Computed values

[PET-MAD-S 1.6 (machine-learned potential)] tetragonal Mg3BN3 (#123), P = 12 GPa: volume = 9.8 Å³/atom; vs experiment: Mg3BN3 (P63/mmc) at ambient pressure: volume = 12.46 Å³/atom (diffraction)
[r2SCAN+SOC] rhombohedral Al3In3Ag2 (#155): volume = 20.1 Å³/atom
[DFT-r2SCAN] tetragonal ZnLi2GeTe4 (#82): volume = 30.0 Å³/atom
[PET-OMAD-S (machine-learned potential)] hexagonal TiZr2N (#194): volume = 16.4 Å³/atom